Calculated properties

ZnGaScO4 [No. 160] by PBEsol+D3(BJ) (remark: without LO-TO splitting) → maximum zone-center phonon frequency (no LO-TO splitting) 662 cm⁻¹
Zn2CdMgS4 [No. 156], (0001) in-plane biaxial strain of +0.75% by r2SCAN → effective mass of electrons 0.21 mₑ
Nb2ZrPb3O9 [No. 123] by SevenNet-l3i5 (machine-learned potential) → lowest zone-centre optic mode frequency (negative when imaginary) -93.12 cm⁻¹
Rh3Ir3HfAs4 [No. 38], (100) in-plane biaxial strain of -2% by rev-vdW-DF2 → cell volume per atom 15.6 Å³/atom
Ni3Cu5 [P2/m], +1.5% biaxial strain in the (010) plane, other dimensions held by revPBE (remark: doubtful) → electronic DOS in a window of about ±0.2 eV centered on the Fermi energy 0.945 states/eV per atom
Al2NP [R3m], -2.4% biaxial strain in the (0001) plane by vdW-DF-cx → strain energy Es 11.38 meV atom⁻¹, half-trace of the in-plane stress tensor (compression negative) -5.276 GPa
Pb4Hg3InNa8 [No. 187] by PET-MAD-S 1.6 (machine-learned potential) → cell volume per atom 29.2 Å³/atom
NiCoSi4 [No. 166], uniaxially strained by +0.75% along [11-20] by optB88-vdW (remark: doubtful: it includes the strain energy of another functional's geometry) → strain energy Es -0.600 meV atom⁻¹
CuCoNbO4 [P4122] by r2SCAN → largest on-site spin moment 2.640 μ_B
In3NAs2 [No. 119] by PET-OMat-S (machine-learned potential) → B0 62 GPa
MnCl2 [No. 12] by rev-vdW-DF2 (remark: doubtful) → hole effective mass (harmonic mean over directions) 2.036 mₑ
NbVSe4 [No. 65], (001) in-plane biaxial strain of -1% by PBEsol → net magnetization 0.08 μB/atom
Pb2Hg3SiCl18, sheet by PBEsol+D3(BJ) → E_f -0.86 eV per atom
Ga2AlP3O12 [No. 5], uniaxially strained by +3% along [010] by PBE → length of lattice vector a 8.673 Å, unit-cell parameter b 5.173 Å, c lattice constant 11.14 Å, calculated density 2.999 g/cm^3, mean nearest-neighbor separation 1.588 Å, shortest P–X distance (X in the first shell) 1.539 Å
LaRbS2 [No. 166], (0001) in-plane biaxial strain of -1% by PBE → cell volume per atom 30.7 Å³/atom [expt.: unstrained LaRbS2 (R-3m): volume 30.54 Å³/atom (293 K, diffraction)]
CdZnSSe [No. 6], uniaxially strained by -1% along [010] by PBE → hole effective mass (harmonic mean over directions) 0.243 mₑ, strain energy Es 0.553 meV atom⁻¹, applied uniaxial stress (σ > 0 for tension) -0.616 GPa
BN [No. 187], +1% uniaxial deformation along [11-20], cell otherwise fixed by LDA (remark: without LO-TO splitting) → maximum zone-center phonon frequency (no LO-TO splitting) 1400 cm⁻¹ [expt.: unstrained BN (hexagonal, AA' stacking, P63/mmc): highest zone-centre phonon 1366 cm⁻¹ (Raman spectroscopy)]
tetragonal SnSrO3 [No. 140], pressure: 2.5 GPa by PBEsol → enthalpy relative to the Pm-3m phase -40.62 meV atom⁻¹
NiPS3 [No. 12], (001) in-plane biaxial strain of +3% by PBE+D3(BJ) → length of lattice vector a 5.919 Å, unit-cell parameter b 10.26 Å, c lattice constant 6.388 Å, calculated density 3.341 g/cm^3, mean nearest-neighbor separation 2.136 Å, shortest P–X distance (X in the first shell) 2.058 Å [expt.: NiPS3 (monoclinic layered, C2/m): a = 5.815, b = 10.087, c = 6.627 Å (powder XRD, on the paper's own axes)]
GdYN2 [P-6m2], at 15 GPa by r2SCAN → largest on-site spin moment 6.758 μ_B
AlGa3As4 [No. 8] by LDA → E_f -0.34 eV per atom
InAl2Sb3 [P3m1] by PBEsol → E_f -0.09 eV per atom
NiRu5Ge3Si3 [No. 44] by r2SCAN → length of lattice vector a 4.187 Å, unit-cell parameter b 12.57 Å, c lattice constant 5.883 Å, calculated density 9.292 g/cm^3, mean nearest-neighbor separation 2.534 Å, shortest Si–X distance (X in the first shell) 2.545 Å
Sc3LaN [Pm-3m] by LDA → electronic DOS in a window of about ±0.2 eV centered on the Fermi energy 1.194 states/eV per atom, G_VRH 32.47 GPa, polycrystalline Young's modulus (Hill) 86.48 GPa, C11 109.2 GPa, C12 73.85 GPa, C44 48.73 GPa